GGA-PBEsol gives Al<sub>2</sub>CTi<sub>6</sub> in Fm-3m, no. 225 an elastic modulus C<sub>44</sub> of 73.63 GPa, a largest local spin magnetic moment μ<sub>spin</sub> of 0.168 μB and an isotropic Poisson ratio (VRH) of 0.371. HSE gives HInSnSr in P3m1, no. 156 a volume per atom of 24.8 Å³ per atom. GGA-PBEsol predicts that ordered Mg<sub>0.5</sub>Hg<sub>0.25</sub>Zn<sub>0.25</sub>S in P3m1, no. 156 (P = 4 GPa) has a volume per atom of 21.1 Å³ per atom. GGA-PBEsol predicts that AgCdTi<sub>4</sub> in P4/mmm, no. 123 has an elastic modulus C<sub>33</sub> of 162.1 GPa, an elastic modulus C<sub>44</sub> of 71.53 GPa, a polarization-averaged intraband plasma energy of 3.174 eV, an intraband plasma energy for polarisation parallel to the basal plane of 2.926 eV, a c-axis unscreened plasma energy of 3.621 eV and an orientationally averaged ρλ figure of merit of 17.69 10⁻¹⁶ Ω m². r²SCAN predicts that CaLi<sub>2</sub>Na<sub>2</sub>P<sub>2</sub> in R-3m, no. 166 (-0.8% uniaxial deformation along [1-100]) has a c-axis lattice parameter of 24.58 Å, a density of 1.979 g/cc, a mean nearest-neighbour (NN) spacing of 2.712 Å, a shortest P nearest-neighbour distance of 2.514 Å, a longest P bond length in the first coordination shell of 2.533 Å and a mean lateral strain ε<sub>lat</sub> of 0.181 %. GGA-PBEsol predicts that Mg<sub>2</sub>Pb<sub>2</sub>Sr in I4/mmm, no. 139 (remark: without LO-TO splitting) has a highest-frequency Γ mode without LO–TO splitting of 291 cm⁻¹. QSGW gives lanthanum scandate in Imma, no. 74 a calculated E<sub>g</sub> of 6.75 eV. Experiment gives LaScO3 (Pnma) a band gap of 6.0 eV (onset of optical conductivity). r²SCAN gives pyrochlore lutetium titanate in Fd-3m, no. 227 (-0.5% uniaxial deformation along [001]) a volume per atom of 11.3 Å³ per atom. LDA+U predicts that C<sub>2</sub>MgMnO<sub>6</sub> in R-3, no. 148 has a volume per atom of 9.3 Å³ per atom. WC gives As<sub>2</sub>Li<sub>3</sub>Y in P-3m1, no. 164 (remark: doubtful: the gap is so narrow that the bands may be crossed or inverted) a calculated E<sub>g</sub> of 0.07 eV. r²SCAN predicts that HfInSn in Cmcm has a calculated E<sub>g</sub> of 0.00 eV. r²SCAN gives Cu<sub>7</sub>Ge in Fm-3m, no. 225 (strained +1.5% in shear between [110] and [001]) a density of electronic states g(E) within roughly 0.2 eV on either side of the Fermi level of 0.256 states/eV per atom, a strain energy per atom of 0.756 meV per atom and a shear stress σ<sub>s</sub> of 1.349 GPa. GGA-PBEsol predicts that Ga<sub>3</sub>Os in P4<sub>2</sub>/mnm, no. 136 (P = 6 GPa) has a volume per atom of 17.0 Å³ per atom. PET-OMat-S (machine-learned potential) predicts that Au<sub>2</sub>MgMnN<sub>2</sub>Pt<sub>4</sub> in I4/mmm, no. 139 (remark: not the ground state) has a formation energy from the elements of -0.01 eV/atom. HISS+SOC gives Ba<sub>4</sub>P<sub>2</sub>S in Cmce, no. 64 a volume per atom of 38.4 Å³ per atom. GW (G0W0@r²SCAN) predicts that Rb<sub>3</sub>SbTe<sub>3</sub> in R3m, no. 160 (constrained to the Cs<sub>3</sub>SbTe<sub>3</sub> lattice) has a calculated lowest direct bandgap of 2.395 eV.